DFT results

* BiSbTe3, nanosheet, +4.5% in-plane biaxial strain: LDA lowest ω_opt(Γ) (< 0 if imaginary) 42.97 cm-1
* TiNbO4 [Cmmm, no. 65], (100) biaxial strain, ε = -3%: LAK N(E) within ~0.2 eV of EF 0.422 states/eV per atom
* Si3Ge3N8 [Pm, no. 6], (010) biaxial strain, ε = +2.25%: MACE-MPA-0+D3(BJ) (machine-learned potential) E(ε) − E(0) 16.20 meV per atom, average of the two in-plane principal stresses (tension taken as positive) 9.701 GPa
* TaRuRhCo [Pmmm, no. 47], uniaxially strained by -1.5% along [010]: PET-OMat-S (machine-learned potential) volume 13.8 Å3/atom
* Na2TaNbO6 [P4/mmm, no. 123], uniaxially strained by -3% along [100]: PBEsol computed minimum vertical band gap 2.032 eV
* TiSi2O6 [C2, no. 5], uniaxially strained by -2% along [010]: LAK volume 14.0 Å3/atom
* MgZn3O4 [Cc, no. 9]: SevenNet-0+D3(BJ) (machine-learned potential) volume 12.1 Å3/atom
* Mg2ZnO3 [Immm, no. 71], (010) biaxial strain, ε = -2%: PET-MAD-S 1.6 (machine-learned potential) E(ε) − E(0) 7.709 meV per atom, average of the two in-plane principal stresses (tension taken as positive) -6.905 GPa
* LiBeBi [P4/nmm, no. 129]: r2SCAN volume 19.4 Å3/atom
* ZrTi3O8 [P1], +1% biaxial strain in the (001) plane: LDA computed minimum vertical band gap 2.593 eV
* Sc5GaN6 [C2/m, no. 12]: PET-MAD-S 1.6+D3(BJ) (machine-learned potential) lowest ω_opt(Γ) (< 0 if imaginary) 89.18 cm-1
* MoZrN2 [P-6m2, no. 187]: LDA (remark: doubtful) average vF 2.696 10⁵ m/s
* AuInSn [Amm2, no. 38], uniaxially strained by +1% along [001]: r2SCAN lattice constant a 4.691 Å, unit-cell edge length b 9.269 Å, unit cell dimension c 13.53 Å, calculated density 9.723 g cm⁻³, average nearest-neighbour interatomic distance 2.855 Å, minimum distance from Au to its nearest neighbors 2.841 Å
* ZnSiN2 [P3m1, no. 156]: WC orientationally averaged effective hole mass (harmonic average) 0.590 m₀
* ThFe2 [Fd-3m, no. 227], spin-polarized, FM: PBEsol volume 15.8 Å3/atom [expt.: ThFe2 (I4/mmm): volume = 26.69 Å³/atom (diffraction)]
* ScAgSn2O6 [I-42m]: PET-OMat-S (machine-learned potential) (remark: without LO-TO splitting) highest optical phonon frequency at Γ 732 cm-1
* BiVO4 [P4/nbm, no. 125], uniaxially strained by +1.6% along [100]: PBEsol unit cell dimension c 4.772 Å, calculated density 7.147 g cm⁻³, average nearest-neighbour interatomic distance 1.848 Å, minimum distance from Bi to its nearest neighbors 2.431 Å, distance from bismuth to the furthest atom in its first coordination sphere 2.470 Å, strain averaged over the two transverse directions -0.503 % [expt.: unstrained BiVO4 (pucherite, Pbcn): density = 6.57 g/cm³]
* Al2PAs [R3m, no. 160]: PBE total (electronic + ionic) dielectric constant 11.0
* Sr2MgB2O6 [C2/m, no. 12], (010) biaxial strain, ε = +1.5%: MACE-MPA-0 (machine-learned potential) E(ε) − E(0) 3.158 meV per atom, average of the two in-plane principal stresses (tension taken as positive) 2.712 GPa
* SnPb3 [Fm-3m]: PBE calculated density 9.842 g cm⁻³, average nearest-neighbour interatomic distance 3.436 Å, lattice constant a 7.935 Å, average Sn-site bond length (8 nearest neighbors) 3.436 Å
* In2GaAlSb4 [Pm, no. 6]: PET-OMat-S (machine-learned potential) enthalpy of formation -0.12 eV per atom
* antiperovskite La3InN, pressure: 1 GPa: PBE+D3 volume 25.9 Å3/atom [expt.: La3InN (Pm-3m) at ambient pressure: volume = 26.96 Å³/atom (diffraction)]
* Zn2AsI [R3m, no. 160]: vdW-DF-C09 computed minimum vertical band gap 0.495 eV
* Al3V2As3 [R32, no. 155]: PBEsol enthalpy of formation -0.06 eV per atom